Calculated properties

## InBN₂ (#115)
revTPSS results
remark: without LO-TO splitting
highest optical phonon frequency at Γ: 870 cm-1

## Al₃Sb₂As (#119)
optB88-vdW results
hole conductivity effective mass (directional harmonic mean): 0.171 m_e
GH: 31.77 GPa
Young's modulus E in the Hill approximation: 79.88 GPa
elastic constant C11: 103.6 GPa
elastic constant C12: 21.06 GPa

## LaTiO₃ (lanthanum titanium oxide) (#156)
WC results
mean density of states in a window of roughly ±0.2 eV centred on EF: 0.500 states/eV per atom
spin polarisation near the Fermi level: 93.25 %
maximum local spin moment: 0.767 μ_B
observed: LaTiO3 (Pnma): ordered moment = 0.57 μB (for Ti, at a low temperature, by neutron diffraction, on a powder)

## AuCu3-type YSn₃ (#221)
GGA-PBE results
direction-averaged ρλ: 9.392 10⁻¹⁶ Ω m²
Voigt-Reuss-Hill Poisson ratio ν_VRH: 0.364
aggregate compressional wave velocity VP: 3.375 km s⁻¹
vt (polycrystal): 1.560 km s⁻¹
θD from the mean sound velocity: 175.8 K
observed: Debye temperature = 210 K (calorimetric)

## NaCdC₁₂ (sodium cadmium carbide) (#191)
GGA-PBEsol results
density ρ: 2.571 g/cm^3
mean nearest-neighbour distance: 1.680 Å
cell length a: 4.289 Å
average distance from the Na site to its 12 nearest neighbors: 2.680 Å

## Ga₄N₃Sb (#156), 1 GPa
r2SCAN+rVV10 results
cell length a: 3.156 Å
unit cell dimension c: 13.94 Å
density ρ: 6.111 g/cm^3
mean nearest-neighbour distance: 2.038 Å
minimum distance from Ga to its nearest neighbors: 1.932 Å
longest Ga bond length in the first coordination shell: 1.987 Å

## NbWS₂Te₂, ultrathin sheet, biaxial in-plane strain ε = +1%
GGA-PBEsol results
mean density of states in a window of roughly ±0.2 eV centred on EF: 0.716 states/eV per atom

## hcp Ir (#194)
MEAM (force field) results
GH: 222.0 GPa
Young's modulus E in the Hill approximation: 555.4 GPa
ΔE vs. FCC: 39.87 meV per atom
observed: Ir (fcc, Fm-3m): shear modulus = 210 GPa (298 K, annealed), Young's modulus = 517 GPa (293 K, static)

## Sn₃As₄ (tin arsenide) (#176)
GGA-PBE results
formation enthalpy: 0.15 eV per atom

## CuPb₄Se₄S₄ (#160)
PET-MAD-S 1.6 (machine-learned potential) results
GH: 14.95 GPa
Young's modulus E in the Hill approximation: 40.01 GPa
elastic constant C11: 63.36 GPa
elastic constant C12: 30.45 GPa
elastic constant C13: 28.31 GPa
elastic constant C33: 69.71 GPa

## GaAl3PAs3 (Cm)
WC results
remark: doubtful
me*: 0.32 m_e

## Ru₆GeSi (#166)
PET-OMat-S (machine-learned potential) results
formation enthalpy: 0.08 eV per atom

## CdHgSe₂ (cadmium mercury selenide) (#156), +1.2% [11̄00] uniaxial strain
Stillinger-Weber (force field) results
E_strain: 0.830 meV per atom
stress along the uniaxial loading direction (positive for tension): 0.796 GPa

## ScBN₂ (#189)
DFT-LDA results
V/N: 10.1 Å³/atom

## zinc-blende SiGe (#216), (001) biaxial strain, ε = -1.5%
GFN1-xTB (tight binding) results
V/N: 22.8 Å³/atom

## Hf₂TiCrN₄ (hafnium titanium chromium nitride) (#10)
GGA-PBE results
V/N: 10.5 Å³/atom